Computed values

- VWO4 in Cmmm, -2% (001) biaxial strain: LDA DOS near EF (about ±0.2 eV) 0.584 states/eV per atom, E_strain 14.60 meV atom⁻¹, mean in-plane normal stress in the tension-positive convention -11.30 GPa
- 1T-platinum ditelluride: rev-vdW-DF2 DOS near EF (about ±0.2 eV) 0.418 states/eV per atom
- Ge2SiC in P3m1: revPBE DOS near EF (about ±0.2 eV) 0.416 states/eV per atom, mean Fermi speed 6.288 10⁵ m/s
- AlZr2C MAX phase: r²SCAN DOS near EF (about ±0.2 eV) 0.296 states/eV per atom
- ReMoS4 in P-6m2: r²SCAN DOS near EF (about ±0.2 eV) 0.555 states/eV per atom
- PbSnV2H2 in Pmm2: r²SCAN DOS near EF (about ±0.2 eV) 0.525 states/eV per atom, degree of spin polarisation around EF 50.05 %, maximum atom-resolved spin moment 1.798 μ_B
- SnPb in F222, under biaxial strain of +1% in the (100) plane, other dimensions fixed: LDA DOS near EF (about ±0.2 eV) 0.541 states/eV per atom
- Sr2Mn2O5 in P4/mmm, started as P4/mmm: PBEsol (remark: not the ground state) DOS near EF (about ±0.2 eV) 0.123 states/eV per atom, degree of spin polarisation around EF 40.09 %, maximum atom-resolved spin moment 3.192 μ_B, E − E(Pbam) 18.12 meV atom⁻¹ [experiment: Sr2Mn2O5 (Pbam): ordered moment = 3.44 μB (for Mn, 20 K, neutron powder diffraction)]
- Ni2CoGe6 in I4/mmm, lattice parameters set to CoNi2Si6 values: r2SCAN+rVV10 DOS near EF (about ±0.2 eV) 0.194 states/eV per atom
- InAlCO in P3m1, -2.4% biaxial strain in the (0001) plane: PBEsol (remark: doubtful: the average over energy may be far from the value at the Fermi level itself, and can even change the other way) DOS near EF (about ±0.2 eV) 0.148 states/eV per atom
- PtTe in R-3m, -1% (0001) biaxial strain: PBE+D3(BJ) DOS near EF (about ±0.2 eV) 0.478 states/eV per atom, mean Fermi speed 8.335 10⁵ m/s, E_strain 2.149 meV atom⁻¹, mean in-plane normal stress in the tension-positive convention -1.435 GPa
- CaPb2 in P63/mmc, -2% biaxial strain in the (0001) plane: r2SCAN+SOC DOS near EF (about ±0.2 eV) 0.389 states/eV per atom, E_strain 7.967 meV atom⁻¹, mean in-plane normal stress in the tension-positive convention -1.727 GPa
- hexagonal ReB2 in P63/mmc: LDA DOS near EF (about ±0.2 eV) 0.211 states/eV per atom
- PbSiGe2 in R3m, lattice parameters set to SnSiGe2 values: LDA+SOC DOS near EF (about ±0.2 eV) 0.128 states/eV per atom
- Al2Ca in I4/mmm: PBE DOS near EF (about ±0.2 eV) 0.456 states/eV per atom
- HfWGe2Si2 in C2: PBE DOS near EF (about ±0.2 eV) 0.261 states/eV per atom